When tetragonal CoF<sub>2</sub> (cobalt fluoride) (I-42d, no. 122) is calculated with r²SCAN+U, the max. AM spin splitting is 0.02 eV and the energy of the lowest non-altermagnetic order relative to the lowest altermagnetic order is 14.2 meV per magnetic atom.

When trigonal Pb<sub>2</sub>(BO<sub>3</sub>)Br (P321, no. 150) is calculated with HSE06, the computed E<sub>g</sub> is 4.26 eV. As measured, Pb2(BO3)Br (P321) has a band gap of 3.33 eV (UV absorption edge).

When La3Ni5Zn4 (Cm) is calculated with r2SCAN, the ΔE<sub>f</sub> is -0.30 eV atom⁻¹.

We ran r2SCAN on CaMgSi (P-62m) (no spin) and found that its bulk modulus B<sub>0</sub> is 53 GPa.

When NaCl-type thorium monophosphide is calculated with r2SCAN, the bulk modulus B<sub>0</sub> is 117 GPa. In experiments on ThP (Fm-3m), the bulk modulus is 137 GPa.

When VO2 (Pca21) (transition: Curie) is calculated with r²SCAN+U fit to orders, the Curie-Weiss temperature from energy mapping is 323 K and the spin stiffness D (fit to magnetic orderings) is 331 meV Å². Measurements on VO2 (P42/mnm) find a Curie-Weiss temperature of -629 K (fit above the metal-insulator transition).

When orthorhombic CsMnFeSe<sub>3</sub> (C222<sub>1</sub>, no. 20) is calculated with HSE06, the computed minimum direct energy gap is 1.85 eV.

We ran PBEsol+DMFT at 600 K with a fixed double counting on TiNiP (Pnma) and found that its smaller of the magnetic-ion shares of the valence and conduction band edge states in DMFT, taken as 0 when no gap exists or a wide band sets it is 0.0 %.

When HfNi4P2 (P42/mnm) is calculated with r2SCAN, the cell volume per atom is 11.9 Å3/atom.

We ran isotropic Eliashberg theory in PBEsol on rhombohedral La<sub>3</sub>Te<sub>2</sub>I<sub>2</sub> (R-3m, no. 166) and found that its isotropic Migdal–Eliashberg critical temperature is 0.7 K.

We ran r²SCAN+rVV10 on orthorhombic GdNiGa<sub>4</sub> (Cmcm, no. 63) and found that its ΔE<sub>f</sub> is -0.57 eV atom⁻¹.

When tetragonal Zr<sub>2</sub>Pt<sub>2</sub>Sn (P4<sub>2</sub>/mnm, no. 136) is calculated with r2SCAN, the cell volume per atom is 19.4 Å3/atom.